Simulation summary

crystal & symmetry & functional & mean atomic volume [Å³ per atom] & lab value \\
\hline
TiFe2Si2 & Pbcm & r²SCAN & 12.3 & - \\
Cs2NiF4 & P4/mmm & r2SCAN+U & 18.4 & - \\
yttrium trifluoride (YF3) & Cmcm & HSE & 12.1 & YF3 (Pnma): volume 11.95 Å³/atom (diffraction) \\
Co2Si-type diiron phosphide & - & r²SCAN & 11.1 & Fe2P (P-62m): volume 11.46 Å³/atom (diffraction) \\
K2CuMnBr6 & P21/c & r2SCAN+U+rVV10 & 27.6 & - \\
OsReCl6 & P-31m & r²SCAN & 25.2 & - \\
Y2Mn6O9 & P-31m & r2SCAN+U & 12.4 & - \\
Mg2Rh2Zn3Pb & P63/mmc & r²SCAN & 16.5 & - \\
CrTiO4 & Cmmm & r2SCAN+rVV10 & 9.9 & - \\
ordered Cs0.5Na0.5H & Cmcm & r²SCAN & 23.8 & - \\
beta-mercuric chromate & - & r2SCAN+U & 15.0 & - \\
demicheleite-(I) (bismuth sulfide iodide) & - & r²SCAN & 32.8 & volume 29.62 Å³/atom (diffraction) \\